First-principles data

NaScTi$_2$O$_6$ [P2$_1$/m] was studied in HSE06 hybrid DFT, where its theoretical least direct gap equals 4.26 eV and its density equals 4.17 g/cm³.
Within r2SCAN meta-GGA, Tl$_2$Si$_4$O$_9$ [P6$_3$/m] is found to have a volume of 12.5 Å³ per atom.
tetragonal CsTcO$_4$ was studied in r2SCAN meta-GGA, where its energy of formation equals -1.85 eV per atom.
Within r2SCAN meta-GGA, TaSbAs [C2/m] is found to have a volume of 20.6 Å³ per atom.
Within G₀W₀@r2SCAN, AlWO$_4$ [C2/m] (start: r²SCAN) is found to have a least direct gap by G0W0 from r2SCAN of 2.76 eV and an excess of the least direct gap over the band gap by G0W0 from r2SCAN of 0.05 eV.
Within DD-r2SCANH with spin-orbit coupling, CsTe$_2$O$_6$ [R-3m] is found to have a theoretical band gap of 1.82 eV. When it is measured, the band gap is 1.36 eV (powder, diffuse reflectance).
Within r2SCAN meta-GGA, Li$_5$NiCuSi$_2$ [P3m1] is found to have a density of 2.87 g/cm³, a cohesive energy of 3.12 eV/atom and a states at Fermi level of 0.274 per eV per atom.
Within HSE06 hybrid DFT, Cu$_2$WTe$_4$ [I-42m] is found to have a theoretical band gap of 1.11 eV.
RaTeI [Pnma] was studied in r2SCAN+rVV10, where its energy of formation equals -1.73 eV per atom.
Within r2SCAN+rVV10, YInTe2 [R-3m] is found to have a density of 5.73 g/cm³, an energy above competing phases of 19 meV/atom, a cohesive energy of 4.14 eV/atom and a states at Fermi level of 0.02 per eV per atom.
Within r2SCAN, static, by perturbation theory, Bi(HCO$_2$)$_3$ [R3m] is found to have a powder's static d of 3.30 pm/V and a static d for like polarisations in the best direction of 4.77 pm/V.
Th2AlGe2 [P4/mbm] was studied in DFT (PBEsol), where its volume equals 22.6 Å³ per atom.